Simulation summary

Task: estimate the r2SCAN+D3(BJ)-ATM result for the (11-20) surface of MgCd2Zn2Se5 (R3m) (8.3 Å film).
Answer: electron affinity 3.85 eV

Task: estimate the PET-OMAD-S (machine-learned potential) result for Ag2Au5Pd2 (C2/m).
Answer: mean atomic volume 16.3 Å³/atom

Task: estimate the r2SCAN+rVV10 result for neutral interstitial Ca (Ca_i) in La2Ca3 (R-3m) (supercell size: 35 atoms).
Answer: average DOS within approximately ±0.4 eV of the Fermi level 1.263 states/eV per atom

Q: What does MS2 give for Ca6SiGeO2 (Fm-3m)?
A: The mean atomic volume is 20.9 Å³/atom.

Q: What does GGA-PBEsol give for full-Heusler Fe2MnSi?
A: The average DOS within approximately ±0.4 eV of the Fermi level is 0.818 states/eV per atom, the near-EF spin polarization is 84.47 % and the maximum local spin moment is 2.414 μB.

Q: What does DFT-LDA give for CdS (P4_2/mnm)?
A: The computed band gap Eg is 0.95 eV.
Experimentally, CdS (greenockite, P63mc) has a band gap of 2.4 eV.

Q: What does LDA+U give for V2ZnMgO6 (Amm2)?
A: The computed band gap Eg is 2.14 eV.

Task: estimate the PET-OMAD-S (machine-learned potential) result for a Ga3V5(100) slab (I-4m2) (thickness t = 7.3 Å).
Answer: specific surface energy 2.20 J/m²

Q: What does HSE give for a Bi-on-Cu substitution (Bi_Cu) in 3R-CuScO2 (sublattice concentration 1/7)?
A: The computed largest Eg near the Fermi energy is 0.992 eV, the computed energy gap between occupied and unoccupied states is 0.965 eV and the cell spin magnetic moment is 2 μB.
As measured, undoped CuScO2 (3-layer polytype, R-3m) has an optical gap of 3.88 eV (powder, UV-vis absorption spectra).

Task: estimate the r²SCAN result for Ni5Ru4V4 (I4/m).
Answer: average DOS within approximately ±0.4 eV of the Fermi level 0.894 states/eV per atom

Task: estimate the HSE result for a Zn-on-Mn substitution (Zn_Mn) in Au2Mn (Pnma) (sublattice concentration 1/8) (remark: doubtful: it includes the strain energy of another functional's geometry).
Answer: substitution energy 0.16 eV

Task: estimate the PBEsol+DMFT result for a MnTiSc2Si2(001) slab (P-4m2) (thickness t = 14.1 Å).
Answer: maximum long-time d-shell magnetic moment in the paramagnetic phase 1.141 μB, instantaneous d-shell moment (maximum over sites) 2.268 μB and quasiparticle mass enhancement factor m*/mb 1.708

Task: estimate the r2SCAN+SOC result for the (101) surface of Ir3Ge (I4/mcm) (4.4 Å film).
Answer: work function φ 4.98 eV

Task: estimate the optPBE-vdW result for Ni substituting for Ru in RuN2 (Pnnm) (1 in 8).
Answer: average DOS within approximately ±0.4 eV of the Fermi level 0.475 states/eV per atom

Task: estimate the DFT-LDA result for Zr3Te2Se (Cmcm) (remark: doubtful: it includes the strain energy of another functional's geometry).
Answer: excess enthalpy over a mechanical mixture of P63/mmc ZrTe and P63/mmc ZrSe 39.57 meV per atom

Q: What does rVV10 give for neutral interstitial Zr (Zr_i) in ZrHf4S10 (P-3m1) (supercell size: 60 atoms)?
A: The computed energy gap between occupied and unoccupied states is 0.000 eV.

Q: What does r²SCAN give for In2La6N (Fm-3m)?
A: The formation energy per atom is -0.69 eV/atom.

Q: What does HISS give for a Fe3N2(001) slab (Pnma) (thickness t = 16.5 Å)?
A: The computed band gap Eg is 0.00 eV.

Q: What does HSE give for a neutral vacancy on the Sr sublattice (V_Sr) (next to 2 Ag, 2 Ge and 8 Si) in AgSr2GeSi2 (Fmmm) (relative to the pure elements, supercell of 24 atoms) (remark: doubtful: it includes the strain energy of another functional's geometry)?
A: The ΔEf is 3.54 eV.

Q: What does HSE give for Au substituting for Cu in chalcopyrite CuInSe2 (I-42d) (1 in 8) (remark: doubtful: it includes the strain energy of another functional's geometry)?
A: The substitution energy is 0.85 eV.

Task: estimate the v2-sregTM result for a Cd-on-Al substitution (Cd_Al) in AlFe2Ti (P4/mmm) (doped with 12.5% cadmium) (remark: doubtful: the average over energy may be far from the value at the Fermi level itself, and can even change the other way).
Answer: near-EF spin polarization -50.30 %

Task: estimate the r²SCAN result for a SnMn2Sr2O8(110) slab (C2/m) (thickness t = 5.2 Å).
Answer: electron affinity 3.33 eV

Q: What does DFT-LDA give for Y substituting for Pt in 1T-PtSe2 (P-3m1) (1 in 9) (remark: doubtful: it includes the strain energy of another functional's geometry)?
A: The substitution energy is -1.75 eV.

Q: What does MACE-MPA-0 (machine-learned potential) give for an Au-on-Sn substitution (Au_Sn) in cubic SnNb3 (sublattice concentration 1/8)?
A: The substitution energy is 0.65 eV.

Task: estimate the DFT-LDA result for AgFeSc2 (P4/mmm).
Answer: lowest zone-centre optic mode frequency (negative when imaginary) 112.3 1/cm

Task: estimate the r²SCAN result for the (10-10) surface of Ti2SnO6 (P-31m) (13.0 Å film).
Answer: specific surface energy 1.86 J/m²

Task: estimate the PBEsol+DMFT result for an orthorhombic FeCaO3(100) slab (thickness t = 10.5 Å).
Answer: computed band gap Eg 0.00 eV

Q: What does HSE03 give for a Hf-on-Sc substitution (Hf_Sc) (next to 4 Ag, 3 Ga and 1 Zn) in GaZnAg2Sc4 (R-3m) (sublattice concentration 1/16)?
A: The average DOS within approximately ±0.4 eV of the Fermi level is 0.611 states/eV per atom.

Q: What does HSE give for a F-on-N substitution (F_N) in pyrite-type GeN2 (sublattice concentration 1/16)?
A: The computed largest Eg near the Fermi energy is 3.473 eV and the computed energy gap between occupied and unoccupied states is 3.473 eV.

Q: What does GGA-PBEsol give for a (001) film of In2IrSr (approximately 8 Å thick, with Cd on the outermost In sites)?
A: The mean NN distance is 2.803 angstrom, the thickness d from the bottommost to the topmost atom is 7.034 angstrom and the nearest-neighbour separation between a substitutional atom and the host film is 2.717 angstrom.

Task: estimate the PET-OMat-S (machine-learned potential) result for the (001) surface of MnRhP (Pnma) (14.0 Å film).
Answer: specific surface energy 1.47 J/m²

Q: What does PET-OMat-S (machine-learned potential) give for a neutral Pt vacancy (site 1 of 3) in Yb3Pt4 (R-3) (28-atom cell, Yb-rich)?
A: The ΔEf is -0.53 eV.